According to MACE-MPA-0+D3(BJ) (machine-learned potential), zinc metagermanate (ZnGeO₃) (space group #38) has a formation enthalpy of -1.70 eV/atom.

At the r²SCAN+D3(BJ) level, TaMoS₄ (space group #1) shows a cell length a of 3.258 Å, a b-axis length of 5.648 Å, a cell parameter along the c axis of 6.327 Å, a mass density of 6.053 g/cm³, a mean nearest-neighbour distance of 2.422 Å and a mean nearest-neighbour (NN) distance of molybdenum for a coordination number of 6 of 2.419 Å.

At the LDA level, MgAl2Se4 (space group I-42m) shows a softest optical mode frequency at q = 0 (negative if unstable) of 86.51 1/cm, an orientationally averaged electronic relative permittivity εr,∞ of 5.875, a long-wavelength refractive index n∞ averaged over polarisation directions of 2.424 and a birefringence (ne − no) of -0.078.

Measurements on AlSb (F-43m) find a volume of 28.86 Å³/atom (diffraction). According to MACE-MPA-0+D3(BJ) (machine-learned potential), AlSb (space group P42/mnm) has a volume of 30.5 Å3/atom.

Measurements on LaVO4 (I41/amd) at ambient pressure find a = 7.458, c = 6.542 Å (X-ray diffraction). According to r2SCAN, tetragonal lanthanum vanadate (at 4.5 GPa) has a cell length a of 7.356 Å, a cell parameter along the c axis of 6.502 Å, a mass density of 4.792 g/cm³, a mean nearest-neighbour distance of 1.823 Å, a shortest La–neighbor distance in the first coordination shell of 2.424 Å and a first-shell La bond distance (max.) of 2.537 Å.

At the r²SCAN+SOC level, ZnIn₂S₂Se₂ (space group #1) shows a direction-averaged hole mass mh (harmonic mean) of 0.376 m_0.

According to r2SCAN, NbMn4Cd (space group F-43m) (on the lattice of NbMn4In) has a net spin moment of 2.17 μB/atom.

According to BEEF-vdW, RbMgAsBrCl₅ (space group #1) has an energy of mixing ΔE_mix (reference states: RbMgAsCl₆ and RbMgAsBr₆, both in space group P312) of -1.059 meV atom⁻¹.